Simulation summary

## ScMoN3 (Ama2), biaxial ε∥ = +3%, (100) plane
DD-RSH-CAM results
calculated smallest direct gap: 2.482 eV

## TlAuI2 (C2/m), +0.5% uniaxial strain along [001]
mBJ results
calculated smallest direct gap: 2.869 eV

## SnGe3O8 (Cmmm)
vdW-DF results
calculated smallest direct gap: 1.172 eV

## LiLa2AuO2Te2 (P-4m2), biaxial ε∥ = +0.75%, (001) plane
hybrid DFT (HSE06) results
calculated smallest direct gap: 2.198 eV
strain-induced change in total energy: 0.771 meV atom⁻¹
avg. in-plane stress (+ = tension): 0.912 GPa

## CaAgTeCl (R-3m)
HSE06+D3 results
calculated smallest direct gap: 2.625 eV

## SrGeP2 (I-42d)
DSH results
calculated smallest direct gap: 2.113 eV

## Ba4N2HI (R-3m), ε_[0001] = +2.25%, uniaxial
TASK results
calculated smallest direct gap: 2.277 eV

## Ag4ZrTe3S (Cm), with the lattice vectors of Ag4TiTe3S
hybrid DFT (HSE06) results
calculated smallest direct gap: 2.527 eV

## RbAcSe2 (P6_3/mmc)
DD-r2SCANH results
calculated smallest direct gap: 4.395 eV

## MgHgTe2 (P-4m2), biaxial ε∥ = +1%, (001) plane
hybrid DFT (HSE06) results
calculated smallest direct gap: 1.350 eV
strain-induced change in total energy: 0.872 meV atom⁻¹
avg. in-plane stress (+ = tension): 0.402 GPa

## CdGa4P4Se (R3m)
M06-2X results
calculated smallest direct gap: 4.837 eV

## Hg2Zn3S3Se2 (R3m)
r2SCAN+D3(BJ) results
calculated smallest direct gap: 0.440 eV

## CsIrTe2 (R-3m), +2.25% [0001] uniaxial strain, lateral dimensions fixed
hybrid DFT (HSE06) results
calculated smallest direct gap: 1.633 eV

## Mg2Sc2MoWO8 (C2/m)
LC-ωPBE results
remark: not the ground state
calculated smallest direct gap: 7.761 eV
largest single-site spin moment (m_max): 1.906 μ_B

## 1T-hafnium diselenide (P-3m1), applied [1-100]–[11-20] shear of +1.2%
r2SCANh results
calculated smallest direct gap: 2.226 eV
experiment: unstrained HfSe2 (1T, P-3m1): smallest direct gap 2.02 eV (reflectivity)

## Sr4SbPBr2 (I-4m2)
hybrid DFT (HSE06) results
calculated smallest direct gap: 1.989 eV

## high-temperature hexagonal barium aluminate
B1WC results
calculated smallest direct gap: 5.610 eV
experiment: BaAl2O4 (P63): optical gap 6.5 eV (roughly, at 10 K, by ultraviolet excitation spectroscopy, on a powder)

## ZnSnS3 (R-3)
rVV10 results
calculated smallest direct gap: 0.877 eV

## Cs2HgPo2 (C2/m), ε_[001] = +1.5%, uniaxial
PBEsol+D3 results
calculated smallest direct gap: 1.087 eV

## Mg3BeTe4 (P-43m)
hybrid DFT (HSE06) results
calculated smallest direct gap: 3.259 eV

## Na2RuZnC6N6 (Fm-3m)
revPBE0 results
calculated smallest direct gap: 5.131 eV

## Pb5S2Se3 (I4/mmm)
WC results
calculated smallest direct gap: 0.258 eV

## Ga2BiSbO8 (Cmmm)
HSE03 results
calculated smallest direct gap: 1.380 eV

## Bi3AsS3Te3 (Pm), with the lattice vectors of Bi3SbS3Te3
PBEsol0 results
calculated smallest direct gap: 1.448 eV

## Pb2SnS3 (Immm)
HSE12s results
calculated smallest direct gap: 0.262 eV

## MgZnO2 (R-3m)
revM06 results
calculated smallest direct gap: 6.364 eV
experiment: MgZnO2 (alloy, P63mc): band gap 4.5 eV (film)

## HfZrPtSe6 (P3m1)
r2SCAN+SOC results
calculated smallest direct gap: 0.990 eV

## LiScC (F-43m), ε_[111] = +2%, uniaxial
PBE0 results
calculated smallest direct gap: 2.323 eV

## NaLiCuPS4 (I-4)
hybrid DFT (HSE06) results
calculated smallest direct gap: 3.387 eV

## Ga5P2Sb3 (I-4m2), with the lattice vectors of Al5P2Sb3
DFT (LDA) results
remark: doubtful: the gap is so narrow that the bands may be crossed or inverted
calculated smallest direct gap: 0.028 eV
experiment: GaP0.40Sb0.60 (alloy, zinc blende, F-43m): band gap 1.04 eV (film, 300 K, spectroscopic ellipsometry)

## ZrGeO4 (Cmmm)
revTPSS results
calculated smallest direct gap: 1.559 eV

## CdSiF6 (Fm-3m)
DFT (LDA) results
calculated smallest direct gap: 5.075 eV